Calculated properties

Crystal & Space group & System & Functional & Result & measured \\
\hline
FeCoB & Fmmm & - & DFT-PBEsol & net magnetic moment 0.92 μB per atom & - \\
MoAlB MAB phase & - & - & DFT-PBE & density of states within about 0.4 eV of the Fermi level 0.229 states/eV per atom & - \\
Ti$_{3}$VO$_{8}$ & #12 & neutral vacant oxygen site (site 1 of 3), 36-atom supercell & DFT-PBEsol & mean outward shift of the defect site's first shell of neighbours 0.231 Å; largest shift of a host atom 0.292 Å & - \\
Ga2PSb & P3m1 & - & DFT-PBE & density of states within about 0.2 eV of the Fermi level 0.040 states/eV per atom & - \\
In$_{2}$SeS & #12 & - & DFT (LDA) & volume 23.4 Å³ per atom & - \\
Al$_{2}$GaAs$_{3}$ & #44 & (010) facet, thickness t = 12.2 Å & SCAN & ionization potential 5.39 eV & - \\
ε-InSe & P-6m2 & sheet, 3 layers & PBE+D3(BJ) & mean distance to the nearest neighbour 2.662 Å; height between the outermost atoms 21.98 Å; mean spacing of the layers 8.302 Å & - \\
SnSiGe$_{2}$ & #12 & (001) facet, d$_{slab}$ = 14.2 Å, hydrogen termination & DFT (LDA) & theoretical smallest direct gap 0.514 eV & - \\
Hf$_{2}$CN & #166 & oxygen on the carbon site, on 1 of 7 sublattice sites & DFT-PBEsol & lattice constant a 3.214 Å; lattice constant c 15.74 Å; mean distance from the doped site to its 6 nearest neighbours 2.336 Å; change in volume per atom -0.490 % & - \\
Ni$_{3}$In$_{2}$Bi$_{2}$ & #12 & (001) facet, thickness t = 5.2 Å & DFT-PBE & work function 4.08 eV & - \\
strontianite (SrCO$_{3}$) & - & - & DFT-PBE & lattice constant a 6.139 Å; lattice constant b 5.166 Å; lattice constant c 8.502 Å; density 3.637 g/cm³; mean distance to the nearest neighbour 1.559 Å; shortest distance between two atoms 1.298 Å & a = 5.997, b = 5.09, c = 8.358 Å (diffraction, on the paper's own axes), density 3.78 g/cm³ (strontianite, from specific gravity) \\
HfTi$_{4}$Se$_{10}$ & #164 & - & PBE+D3(BJ) & lattice constant a 3.535 Å; lattice constant c 29.37 Å & - \\